Compound  Symmetry  Functional  Mean atomic volume [Å^3/atom]  experiment
Sc7V9O24  P1  r2SCAN+U  11  -
tetragonal Cu3AsS4  -  HSE06+D3  18  Cu3AsS4 (Pmn21): volume = 18.37 Å³/atom (diffraction)
Mo3Sb4Te3  #229  r2SCAN+rVV10  22  -
RbInHfO4  Pm  r2SCAN meta-GGA  17  -